Calculations on TlBi (space group #11) with r²SCAN+rVV10 yield a volume of 31 Å³ per atom.
With DFT-r2SCAN, we obtain for Co3PtBe4 (space group #123) a volume of 9 Å³ per atom.
Calculations on Ba9La2Ti12O36 (space group #8) with DFT-r2SCAN yield a volume of 13 Å³ per atom.
Calculations on MgRh2TiO6 (space group R3) with r²SCAN+U yield a volume of 10 Å³ per atom.
With DFT-HSE06, we obtain for CuHgInTe3 (space group #4) a volume of 32 Å³ per atom.
With HSE06+D3, we obtain for AuGaTe2 (space group I-42d) a volume of 29 Å³ per atom.
With DFT-r2SCAN, we obtain for ZrNbCu (space group P4/nmm) a volume of 18 Å³ per atom.
Calculations on BePO2N (space group #9) with DFT-r2SCAN yield a volume of 10 Å³ per atom.
With DFT-r2SCAN, we obtain for Mg3Rh4Al (space group #166) a volume of 14 Å³ per atom.
Calculations on Ag3AsS4 (space group #31) with DFT-r2SCAN yield a volume of 23 Å³ per atom. In the lab, Ag3AsS4 (Pmn21) shows a volume of 22.33 Å³/atom (diffraction).
Calculations on Y2Se3 (space group R-3c) with r²SCAN+rVV10 yield a volume of 29 Å³ per atom.
With DFT-PBEsol, we obtain for Ti6Os5Zn (space group #123) a volume of 14 Å³ per atom.
Calculations on Bi8SiF6 (space group #1) with HSEsol yield a volume of 24 Å³ per atom.
Calculations on Ti3W2ReSi12 (space group C222) with DFT-r2SCAN yield a volume of 13 Å³ per atom.
With DFT-r2SCAN, we obtain for LiY2O3 (space group #71) a volume of 12 Å³ per atom.
Calculations on GdMgRuB6 (space group #51) with DFT-r2SCAN yield a volume of 10 Å³ per atom.